Simulation summary

copper palladium chloride (Cu2PdCl4) (space group P21/c) / DFT-HSE06 / calculated bandgap 1.55 eV
rhombohedral Al4C3 (space group R-3m) / DFT-PBE / calculated bandgap 1.33 eV [measured: band gap = 2.3 eV (single crystal, optical absorption)]
B1 BaO / DFT-HSE06 / calculated bandgap 3.27 eV [measured: band gap = 3.8 eV (cubic, 300 K)]
ScVH4 (space group I41/amd) / DFT-HSE06 / calculated bandgap 0.00 eV
K2Sr(SO4)2 (space group R-3m) / DFT-HSE06 / calculated bandgap 8.05 eV
Sn2P2S6 (space group P-31c) / DFT-HSE06 / calculated bandgap 1.49 eV
Mg3B2N4 (space group I213) / DFT-HSE06 / calculated bandgap 4.71 eV
beta-CrHgO4 / DFT-PBE / calculated bandgap 1.38 eV
potassium copper vanadium selenide (K2CuVSe4) (space group Fddd) / DFT-PBE / calculated bandgap 0.97 eV
NiMnF6 (space group C2/m) / r²SCAN+U / calculated bandgap 2.51 eV
lithium barium bromide (LiBaBr3) (space group Pnma) / DFT-HSE06 / calculated bandgap 4.91 eV
magnesium zinc beryllium telluride (MgZn2BeTe4) (space group Pm) / HSEsol / calculated bandgap 2.53 eV
LuIrOSe2 (space group P-3m1) / vdW-DF-cx / calculated bandgap 0.73 eV
BiSeBr (space group Pnma) / DFT-HSE06 / calculated bandgap 2.20 eV [measured: band gap = 1.5 eV (experimental value quoted from Springer Materials)]
Gd5Mg2Ag10Cd3 intermetallic (space group I4/mmm) / DFT-r2SCAN / calculated bandgap 0.00 eV
SrSeO4 (space group Cmcm) / DFT-r2SCAN / calculated bandgap 4.68 eV
cesium rhodium chloride (Cs3Rh2Cl9) (space group R3m) / DFT-PBE / calculated bandgap 1.53 eV
Ba2Sr2Nb2O9 (space group C2/c) / r²SCANh / calculated bandgap 4.53 eV
BaNi2Al9 intermetallic (space group P6/mmm) / DFT-r2SCAN / calculated bandgap 0.00 eV
NaBrO3 (space group P213) / DFT-HSE06 / calculated bandgap 6.35 eV [measured: optical gap = 4.85 eV (single crystal, fundamental absorption, indirect transitions, optical absorption)]
Zr3O4TeS (space group I4mm) / DFT-HSE06 / calculated bandgap 1.50 eV
barium gallium tin nitride (Ba2GaSnN) (space group P21/m) / r²SCAN+rVV10 / calculated bandgap 0.00 eV
CoCrSiP (space group P21), spin-unpolarized / DFT-r2SCAN / calculated bandgap 0.00 eV
C2N4TeS (space group Pc) / r²SCAN+D4 / calculated bandgap 1.09 eV
NbPt (space group Pnma) / DFT-r2SCAN / calculated bandgap 0.00 eV [measured: NbPt (phase not stated): band gap = 0 eV (a metal, no gap)]
CsNi2AuSe4 (space group Cmmm) / DFT-HSE06 / calculated bandgap 1.07 eV
calcium copper nitride (CaCuN) (space group P4/nmm), spin-unpolarized / r²SCANh / calculated bandgap 0.62 eV
Sr2MgIr3 intermetallic (space group P63/mmc) / DFT-r2SCAN / calculated bandgap 0.00 eV
CsLiBe2As2 (space group P-3m1) / DFT-r2SCAN / calculated bandgap 0.93 eV
MoSI (space group F-43m) / HSEsol / calculated bandgap 1.75 eV
hcp Ca / DFT-r2SCAN / calculated bandgap 0.00 eV [measured: Ca (Fm-3m): band gap = 0 eV (a metal, no gap)]
BiAu3I6 (space group P-1) / DFT-HSE06 / calculated bandgap 1.82 eV